Q: What does LDA give for Ag2Se [Cmcm] (started as Pnma)?
A: The Voigt–Reuss–Hill shear modulus is 11.77 GPa, the VRH-averaged elastic modulus E is 31.87 GPa, the energy relative to the Cmcm phase is 0.72 meV/atom, the isotropic Poisson ratio (VRH) is 0.354, the speed of sound (longitudinal, polycrystalline) is 2.574 km/s and the polycrystalline transverse sound velocity is 1.224 km/s.

Q: What does SCAN give for RhAl3 [Pm-3m]?
A: The cell volume per atom is 14.2 A^3/atom.

Task: estimate the LDA result for InAl3B2N6 [Cm].
Answer: calculated bandgap 1.09 eV

Q: What does rev-vdW-DF2+U give for cubic perovskite potassium trifluoromanganate (ferromagnetic (110) sheets with alternating magnetization)?
A: The largest on-site spin moment is 4.660 Bohr magnetons.
Experimentally, KMnF3 (perovskite, Pm-3m) has an ordered moment of 5 μB (for Mn).

Q: What does PBE give for Pd [Fm-3m]?
A: The near-Fermi-level density of states (DOS, window half-width ≈ 0.2 eV) is 2.231 states/eV per atom, the mean magnitude of the group velocity on the Fermi surface is 2.782 10⁵ m/s, the Voigt–Reuss–Hill shear modulus is 43.69 GPa, the VRH-averaged elastic modulus E is 120.7 GPa, the elastic modulus C11 is 201.7 GPa and the elastic modulus C12 is 152.2 GPa.
In the lab, it shows a shear modulus of 43.6 GPa (fcc, 298 K, annealed), a Young's modulus of 115 GPa (fcc, 293 K, static), a C11 of 227.1 GPa (single crystal, 300 K) and a C12 of 177.1 GPa (single crystal, 293 K, ultrasonic).

Q: What does PBEsol give for Mn2STe [P3m1] (remark: not the ground state)?
A: The ΔH_f is -0.03 eV/atom.

Q: What does PBEsol give for HgMnSSe [Cm]?
A: The cell volume per atom is 24.4 A^3/atom.

Q: What does rev-vdW-DF2 give for Pt2SSeTe2 [Pm] ((001) biaxial strain, ε = +2%)?
A: The distance from S to its farthest first-shell neighbor is 2.531 Å and the out-of-plane strain ε_⊥ for the (001) orientation is -1.390 %.

Task: estimate the MACE-MPA-0 (machine-learned potential) result for IrMoO5 [Amm2] ((001) biaxial strain, ε = -1.2%).
Answer: cell volume per atom 13.4 A^3/atom

Task: estimate the PBEsol result for WSiC2 [P3m1] ((0001) biaxial strain, ε = -1.2%).
Answer: cell volume per atom 11.3 A^3/atom

Q: What does PW91 give for Pb4SSe3 [Pmm2]?
A: The calculated bandgap is 0.24 eV.

Q: What does r²SCAN give for a 2D sheet of CdNiTiTe4?
A: The near-Fermi-level density of states (DOS, window half-width ≈ 0.2 eV) is 0.673 states/eV per atom, the spin polarization near E_F is 18.75 % and the largest on-site spin moment is 0.927 Bohr magnetons.

Q: What does CHGNet 0.3.0 (machine-learned potential) give for B3 aluminium arsenide (ε_[001] = -2.4%, uniaxial)?
A: The cell volume per atom is 23.4 A^3/atom.
Experimentally, unstrained AlAs (F-43m) has a volume of 22.67 Å³/atom (diffraction).

Task: estimate the PBEsol result for Ta3NbO10 [Amm2].
Answer: cell volume per atom 17.2 A^3/atom

Task: estimate the PBEsol result for Ti2NbVO8 [Immm].
Answer: cell volume per atom 10.6 A^3/atom

Q: What does PET-OMat-S (machine-learned potential) give for LaIn3 [Pm-3m]?
A: The speed of sound (longitudinal, polycrystalline) is 3.340 km/s, the polycrystalline transverse sound velocity is 1.857 km/s and the θ_D from the mean sound velocity is 203.8 K.
In experiments on LaIn3 (Pm-3m), the Debye temperature is 168.5 K (calorimetric, from lattice specific heat above 20 K).

Q: What does LDA give for CrFePtAu [Pmm2]?
A: The near-Fermi-level density of states (DOS, window half-width ≈ 0.4 eV) is 0.907 states/eV per atom and the largest on-site spin moment is 2.700 Bohr magnetons.

Q: What does r²SCAN give for Ta2MoCN2 [Amm2]?
A: The distance from Ta to its farthest first-shell neighbor is 2.176 Å.

Task: estimate the PET-OMAD-S (machine-learned potential) result for TaVMoC2 [R3m].
Answer: Voigt–Reuss–Hill shear modulus 109.4 GPa, VRH-averaged elastic modulus E 287.5 GPa, elastic modulus C11 438.5 GPa, elastic modulus C12 137.8 GPa, elastic modulus C13 188.2 GPa and elastic modulus C33 418.3 GPa

Q: What does r²SCAN give for Tl2Na3Ag3Se4 [Cm] (remark: doubtful)?
A: The directionally averaged hole effective mass (harmonic mean) is 0.873 m_e.

Task: estimate the PBE result for InGaScAlO6 [Cm] ((001) biaxial strain, ε = +0.75%).
Answer: total energy per atom referenced to zero strain 1.063 meV/atom and direction-averaged in-plane stress σ_ip (positive for tension) 2.116 GPa

Q: What does MACE-MPA-0 (machine-learned potential) give for CsSnClI2 [P4/mmm]?
A: The ΔH_f is -1.26 eV/atom.

Task: estimate the GFN1-xTB (tight binding) result for alpha-titanium.
Answer: Voigt–Reuss–Hill shear modulus 56.00 GPa, VRH-averaged elastic modulus E 150.0 GPa and E − E_fcc 13.11 meV/atom
As measured, it has a shear modulus of 44.8 GPa (99.0% Ti) and a Young's modulus of 120 GPa (typical value).

Task: estimate the PBE result for magnesium antimonate (MgSb2O6) [Cmmm].
Answer: calculated minimum direct band gap 0.232 eV
When MgSb2O6 (P42/mnm) is measured, the optical gap is 4.3 eV (powder, optical).